DFT results

With r2SCAN meta-GGA, we obtain for Mg3HgZn2O6 [P3m1, #156] a hole mass (harmonic mean over directions) of 0.839 m_e. With DFT-LDA, we obtain for Ca2HfRuO6 [I4/m, #87] (at the lattice parameters of Sr2HfRuO6) a density of states within about 0.2 eV of the Fermi level of 0.308 states/eV per atom, a spin polarisation near the Fermi level of -89.17 % and a largest spin moment on one atom of 1.343 μB. With rev-vdW-DF2, we obtain for WNb3STe7 [Pm, #6] an energy of formation of -0.4 eV/atom. With PET-MAD-S 1.6+D3(BJ) (machine-learned potential), we obtain for Ge5SiN8 [F-43m] a bulk modulus of 263 GPa. With r2SCAN meta-GGA, we obtain for Au2Na [Fd-3m] a computed band gap of 0.0 eV. In the lab, MgTe (phase not stated) shows a band gap of 3.49 eV. Calculations on B8 MgTe with GW (G0W0@PBEsol) yield a computed band gap of 1.4 eV. Calculations on hexagonal FeSe [P63/mmc] with GGA-PBE yield a density of states within about 0.2 eV of the Fermi level of 1.095 states/eV per atom, a mean Fermi velocity of 2.803 10⁵ m/s, a spin polarisation near the Fermi level of -42.68 % and a largest spin moment on one atom of 2.369 μB. Calculations on ordered Ga0.5Al0.5As [Cm, #8] (uniaxial [100] strain of -1.5%) with HSE06@PBE yield a computed band gap of 1.7 eV. Calculations on ordered In0.5Al0.5P [P-4m2, #115] (uniaxial [001] strain of +0.8%) with GGA-PBEsol yield a volume of 23 Å³/atom. Calculations on NbW3 [P4/mmm] with GGA-PBE yield a density of states within about 0.2 eV of the Fermi level of 0.378 states/eV per atom and a mean Fermi velocity of 8.027 10⁵ m/s. Calculations on Sr3HfZr2O9 [P4/mmm, #123] with GGA-PBE yield a volume of 14 Å³/atom. With SevenNet-l3i5 (machine-learned potential), we obtain for Fe3Co [Cmmm, #65] (uniaxial [010] strain of -3%) a volume of 11 Å³/atom. With GGA-PBEsol, we obtain for MgScAlO4 [R3m, #160] (uniaxial [11-20] strain of +0.8%) an energy relative to the unstrained cell of 0.368 meV/atom and a uniaxial stress, positive in tension of 1.518 GPa. In experiments on MoSe2 (R3m), the optical gap is 1.54 eV (nanostructure, 1 layer, photoluminescence). Calculations on 3R-MoSe2 with HSE06@PBE yield a computed band gap of 1.3 eV. As measured, GaAl2N3 (alloy, P63mc) has a band gap of 4.87 eV (film, optical transmittance and reflectance). With GW (G0W0@PBE), we obtain for GaAl2N3 [Immm, #71] a computed band gap of 3.8 eV. With GGA-PBEsol, we obtain for Hf2Ge [I4/mcm, #140] a volume of 19 Å³/atom. With GGA-PBEsol, we obtain for Ba3Zr2Te7 [I4/mmm, #139] a volume of 36 Å³/atom. With GGA-PBEsol, we obtain for PbHgSeTe [R3m, #160] (external pressure of 1 GPa) a density of states within about 0.2 eV of the Fermi level of 0.287 states/eV per atom and a mean Fermi velocity of 6.144 10⁵ m/s. Calculations on BaSrZrSnO6 [F-43m] (+1.5% uniaxial strain along [001]) with HSE06@PBE yield a computed smallest direct gap of 6.045 eV. With GGA-PBEsol, we obtain for SnSi2CGe2 [P3m1, #156] (external pressure of 2 GPa) a volume of 17 Å³/atom. With PET-MAD-S 1.6 (machine-learned potential), we obtain for ordered TiSi0.75Ge0.25 [P2/m, #10] ([100] axis strained by +1.5%, remaining dimensions unchanged) an energy relative to the unstrained cell of 1.634 meV/atom and a uniaxial stress, positive in tension of 2.286 GPa. With SevenNet-0 (machine-learned potential), we obtain for ordered GaP0.8As0.2 [I-4m2, #119] a shear modulus (Hill average) of 28.66 GPa, a Young's modulus (Hill average) of 75.68 GPa, an elastic constant C11 of 109.5 GPa, an elastic constant C12 of 43.43 GPa, an elastic constant C13 of 55.31 GPa and an elastic constant C33 of 104.3 GPa. Calculations on LuNi2F8 [I-42m, #121] with PBE+U yield a largest spin moment on one atom of 1.970 μB. Calculations on rock-salt ScSb [Fm-3m] with AM05 yield a density of states within about 0.2 eV of the Fermi level of 0.186 states/eV per atom and a mean Fermi velocity of 6.914 10⁵ m/s.